ScAgGa [P$\bar{6}$m2, no. 187], uniaxial strain ∥ [1$\bar{1}$00]: +1.5% by PET-MAD-S 1.6 (machine-learned potential) → lowest q = 0 optical phonon frequency ν$_{opt}$ (minus sign if imaginary) 76.15 cm^-1
Li$_2$SrO$_2$ [P$\bar{3}$m1, no. 164] by DFT (r2SCAN) → V/N 12.0 Å³ per atom
TaW$_3$Mo$_3$Al [R3, no. 146] by vdW-DF2 → density of states N(E) averaged over approximately E$_F$ ± 0.2 eV 0.849 states/eV per atom
BN [F-43m], +1.5% shear strain between [110] and [001] by SCAN+rVV10 → energy relative to the unstrained structure 1.913 meV per atom, shearing stress (τ) 7.043 GPa
ordered Sc$_{0.4}$In$_{0.2}$Al$_{0.4}$N [R$\bar{3}$m, no. 166], at a pressure of 12 GPa by DFT (PBEsol) → lowest q = 0 optical phonon frequency ν$_{opt}$ (minus sign if imaginary) 109.5 cm^-1, mean phonon thermal conductivity κ$_{ph}$ at a temperature of 300 K 19.95 W m⁻¹ K⁻¹, phonon thermal conductivity κ$_{ph}$ in the plane normal to c at 300 K 23.32 W m⁻¹ K⁻¹, phonon thermal conductivity along the c-axis at 300 K 13.22 W m⁻¹ K⁻¹, directionally averaged lattice thermal conductivity at 300 K without isotope scattering 19.97 W m⁻¹ K⁻¹
Ca3AlN3 [P4/mmm] by hybrid DFT (HSE06) → theoretical E$_{gap}$ 0.00 eV
Sc$_2$TiSnN [P4/mmm, no. 123] by DFT (LDA) → density of states N(E) averaged over approximately E$_F$ ± 0.2 eV 0.872 states/eV per atom
ordered Hg$_{0.25}$Mg$_{0.75}$Te [P$\bar{4}$3m, no. 215] by WC → theoretical E$_{gap}$ 1.09 eV
Au$_3$Cu$_2$Sn [R32, no. 155] by PET-OMat-S (machine-learned potential) → formation energy per atom 0.01 eV per atom
ordered Cd$_{0.5}$Zn$_{0.5}$SiP$_2$ [I$\bar{4}$, no. 82] by SCAN+rVV10 → V/N 19.8 Å³ per atom
Bi$_2$Sn$_3$As$_6$ [R3m, no. 160] by r2SCAN+SOC → formation energy per atom 0.02 eV per atom
RuPd3 [Pm-3m] by PET-OMat-S (machine-learned potential) → G$_{VRH}$ 75.87 GPa, Hill-averaged Young's modulus 199.4 GPa, elastic stiffness coefficient c$_{11}$ 245.2 GPa, elastic stiffness coefficient c$_{12}$ 146.1 GPa, elastic stiffness coefficient c$_{44}$ 100.9 GPa, Poisson's ratio (Voigt–Reuss–Hill average) 0.314
TaMo3CN3 [P3m1] by SevenNet-0 (machine-learned potential) → elastic stiffness coefficient c$_{11}$ 270.4 GPa, elastic stiffness coefficient c$_{12}$ 205.0 GPa, elastic stiffness coefficient c$_{13}$ 228.7 GPa, elastic stiffness coefficient c$_{33}$ 438.2 GPa, elastic stiffness coefficient c$_{44}$ -9.95 GPa
ferroelectric orthorhombic hafnium oxide, uniaxial strain ∥ [100]: +1% by DFT (PBEsol) → V/N 11.1 Å³ per atom [lab value: unstrained HfO2 (P21/c): volume 11.53 Å³/atom (diffraction)]
ZrWV$_4$ [F$\bar{4}$3m, no. 216] by DFT (PBEsol) → lowest q = 0 optical phonon frequency ν$_{opt}$ (minus sign if imaginary) 148.5 cm^-1
HfSn$_3$O$_8$ [Pmmm, no. 47] by TM (remark: doubtful: it includes the strain energy of another functional's geometry) → formation energy per atom -2.29 eV per atom
SrNi$_2$Si$_2$N [I4/mmm, no. 139], uniaxial strain ∥ [100]: +1% by r2SCAN-L → theoretical E$_{gap}$ 0.00 eV
SnCd$_3$SSe$_3$ [R3m, no. 160], at a pressure of 1 GPa by DFT (r2SCAN) → density of states N(E) averaged over approximately E$_F$ ± 0.2 eV 0.102 states/eV per atom
Co$_2$Pt$_2$IrAl [P4mm, no. 99] by DFT (PBEsol) → polycrystalline shear wave velocity 2.591 km/s, θ$_D$ from elastic constants 366.6 K
β-cobalt pyroarsenate [C2/m, no. 12], at a pressure of 15 GPa by PBEsol+U+SOC → magnetic moment 0.54 μ_B/atom
ScBiSb2Te6 [R3m] by rVV10 → lowest q = 0 optical phonon frequency ν$_{opt}$ (minus sign if imaginary) 18.17 cm^-1
MgHg2SeTe2 [P3m1] by DFT (PBEsol) → G$_{VRH}$ 12.46 GPa, Hill-averaged Young's modulus 34.00 GPa, elastic stiffness coefficient c$_{11}$ 63.49 GPa, elastic stiffness coefficient c$_{12}$ 33.82 GPa, elastic stiffness coefficient c$_{13}$ 29.06 GPa, elastic stiffness coefficient c$_{33}$ 66.15 GPa
SrRuP [P4/nmm, no. 129] by DFT (r2SCAN) → density of states N(E) averaged over approximately E$_F$ ± 0.2 eV 0.522 states/eV per atom
SrNiSnGe2 [I4mm] by DFT (PBEsol) → density of states N(E) averaged over approximately E$_F$ ± 0.2 eV 0.376 states/eV per atom, G$_{VRH}$ 33.55 GPa, Hill-averaged Young's modulus 87.94 GPa, elastic stiffness coefficient c$_{11}$ 111.8 GPa, elastic stiffness coefficient c$_{12}$ 61.27 GPa, elastic stiffness coefficient c$_{13}$ 57.18 GPa